Simulation summary

Ca$_{3}$IrN$_{3}$ [Cmcm]
functional: DFT-PBE
net magnetic moment: 0.00 μB/atom

TbH3 [Fm-3m]
functional: DFT-PBE
bulk modulus: 97 GPa
experimental value: TbH3 (P-3c1): bulk modulus = 81 GPa (compression without pressure medium)

Ca$_{3}$I$_{2}$Si [P$\bar{3}$m1]
functional: r2SCAN+rVV10
largest atomic moment: 0.12 μB
magnetisation: 0.01 T
size of the spin polarisation at Fermi level: 59 %
lead of parallel spins over the best other order: 7 meV per magnetic atom

CGdRu$_{3}$ [Pm$\bar{3}$m]
functional: DFT (r2SCAN)
formation energy: -0.17 eV/atom

K5AuO2I2 [Pbam]
functional: DFT-PBE
volume: 29.2 Å³/atom
experimental value: volume = 27.84 Å³/atom (diffraction)

Li$_{2}$Na$_{2}$P$_{2}$Sr [R$\bar{3}$m]
functional: DFT (r2SCAN)
volume: 20.9 Å³/atom

LiNi$_{2}$Sb$_{2}$Ta [R3m]
functional: DFT-PBEsol
density: 8.96 g/cm³
states at Fermi level: 0.07 per eV per atom

Co$_{2}$FeP$_{6}$ [P2$_{1}$/c]
functional: DFT (r2SCAN)
density: 5.18 g/cm³
energy above competing phases: 9 meV/atom
cohesive energy: 4.32 eV/atom

rhombohedral KMnVO$_{4}$ [R3c, #161]
functional: r2SCAN+U
largest atomic moment: 3.96 μB
magnetisation: 0.00 T
lead of parallel spins over the best other order: -5.6 meV per magnetic atom

KNi$_{2}$Se$_{3}$ [R$\bar{3}$m]
functional: DFT-PBE
density: 4.56 g/cm³
energy above competing phases: 5 meV/atom
cohesive energy: 3.58 eV/atom

CuFe$_{4}$LiO$_{8}$ [R3m]
functional: DFT (r2SCAN)
net magnetic moment: 0.57 μB/atom

Co$_{6}$Mn [R$\bar{3}$]
functional: DFT (r2SCAN)
density: 8.61 g/cm³
cohesive energy: 4.50 eV/atom
states at Fermi level: 0.76 per eV per atom